Simulation summary

WSe2(0001) [P6_3/mmc] on top of AuI(001) [P4_2/ncm]
functional: r²SCAN+rVV10
work of separation: 0.251 J/m^2
smallest cross-interface atomic separation: 3.56 Å
interface dipole barrier: 0.0446 eV

CrGeTe3(0001) [R-3]/Ge4As2Te7(0001) [R-3m] interface
functional: r²SCAN+rVV10 with HSE06 band edges
valence band offset of CrGeTe3 with respect to Ge4As2Te7: -0.487 eV

P42/mnm MgF2(100) on R-3m RbSmO2(10-14)
functional: r²SCAN+rVV10 with HSE06 band edges
remark: 4f levels left out
valence band offset of MgF2 with respect to RbSmO2: -4.97 eV
conduction band offset of MgF2 with respect to RbSmO2: -0.227 eV

ZnO(11-20) [P6_3mc]/Si(100) [Fd-3m] interface
functional: r²SCAN+rVV10 with HSE06 band edges
valence band offset of ZnO with respect to Si: -2.11 eV
conduction band offset of ZnO with respect to Si: -0.708 eV
experimental value: the interface of ZnO with Si: valence band offset = 3.37 eV (Si's edge is the higher, film, B-doped hydrogenated microcrystalline Si on Al-doped ZnO, corrected for band bending, hard X-ray photoelectron spectroscopy)

(1 0 0)-oriented zinc-blende GaAs surface (No. 216)
functional: r2SCAN meta-GGA
E_surf: 1.0 J/m^2
experimental value: GaAs (F-43m): surface energy = 0.76 J/m² ((110) face, fracture surface energy)

HfN(100) [Fm-3m] on top of Mo2N(001) [I4_1/amd]
functional: r²SCAN+rVV10
work of separation: 2.56 J/m^2
smallest cross-interface atomic separation: 2.27 Å
contact potential difference V_CPD: -1.62 eV

Fm-3m CaF2(111) on Fm-3m K2PdCl6(111)
functional: r²SCAN+rVV10
work of separation: 0.401 J/m^2
smallest cross-interface atomic separation: 2.51 Å
interface dipole barrier: 0.528 eV

Al2Si8C9O (Cm)
functional: HSE06 hybrid DFT
calculated direct gap Eg^dir: 3.17 eV

Sc2Cu2Sr2BaO5S2 (No. 139)
functional: HSE06 hybrid DFT
calculated E_gap: 3.2 eV
experimental value: Sc2Cu2Sr2BaO5S2 (alloy, I4/mmm): band gap = 3.21 eV (diffuse reflectance)

monolayer SnSe on Bi(01-12)
functional: r²SCAN+rVV10
unrelaxed W_sep: 0.449 J/m^2
out-of-plane spacing between the 2D layer and the electrode: 3.25 Å
contact work function: 4.04 eV
shift of the vacuum level caused by the 2D overlayer: 0.108 eV

SiTe2(10-10) [P-3m1] on an AlN(10-10) [P6_3mc] substrate
functional: r²SCAN+rVV10 with HSE06 band edges
remark: this method failed a lab check: a barrier's change between two metals on one substrate
Schottky barrier to the conduction band: 3.07 eV
Schottky barrier to the valence band: 2.58 eV

Rb2O(111) [Fm-3m] on top of MoTe2(0001) [P6_3/mmc]
functional: r²SCAN+rVV10
work of separation: 0.340 J/m^2
smallest cross-interface atomic separation: 3.59 Å
interface dipole barrier: -2.55 eV

In deposited on SiGe(110)
functional: r²SCAN with HSE06 band edges
Schottky barrier to the conduction band: 0.881 eV
Schottky barrier to the valence band: 0.153 eV

Hf(0001) [P6_3/mmc] on top of CdF2(111) [Fm-3m]
functional: r²SCAN+rVV10
smallest cross-interface atomic separation: 2.18 Å
interface dipole barrier: -0.111 eV

KCl(100) [Fm-3m] on top of NaCl(100) [Fm-3m]
functional: r²SCAN+rVV10
work of separation: 0.183 J/m^2
smallest cross-interface atomic separation: 2.85 Å
interface dipole barrier: -0.354 eV

Fd-3m NdMg2(111) on P63/mmc K3Sb(0001)
functional: r²SCAN+rVV10
remark: this method failed a lab check: work of separation
work of separation: 0.861 J/m^2

V5Ta9Ti4Ge6C12 (No. 8)
functional: r2SCAN meta-GGA
volume per atom: 12 Å3/atom

titanium gallium nitride (Ti6Ga3N2) (No. 193)
functional: r2SCAN meta-GGA
density: 5.55 g/cm³
E_compound − E_competing phases: 118 meV/atom
cohesive energy Ec: 5.19 eV atom⁻¹
density of states at the Fermi level: 0.65 per eV per atom

Cu3Al(100) [Pmmn] on top of SiO2(01-11) [P3_221]
functional: r²SCAN+rVV10
smallest cross-interface atomic separation: 1.82 Å
interface dipole barrier: 0.175 eV

NiSb(10-10) [P6_3/mmc] on top of CaWO4(001) [I4_1/a]
functional: r²SCAN+rVV10
smallest cross-interface atomic separation: 3.02 Å
interface dipole barrier: -0.106 eV

SrS(100) [Fm-3m] on top of CdS(110) [F-43m]
functional: r²SCAN+rVV10
work of separation: 0.443 J/m^2
smallest cross-interface atomic separation: 2.70 Å
interface dipole barrier: -1.25 eV

Rb2O(111) [Fm-3m] on top of Na2HgO2(110) [I4/mmm], coincidence cell 4
functional: r²SCAN+rVV10
work of separation: 0.248 J/m^2
smallest cross-interface atomic separation: 3.10 Å
interface dipole barrier: -1.24 eV

interface of In0.375Al0.625P0.9375Sb0.0625 with Ge grown on GaAs(110)
functional: HSE06+SOC
remark: this method failed a lab check: barrier for electrons
conduction band offset of Ge with respect to In0.375Al0.625P0.9375Sb0.0625: -0.0781 eV

F-43m AgI(111)A on P41212 TeO2(100), fit 3
functional: r²SCAN+rVV10 with HSE06 band edges
valence band offset of AgI with respect to TeO2: 1.42 eV
conduction band offset of AgI with respect to TeO2: -0.431 eV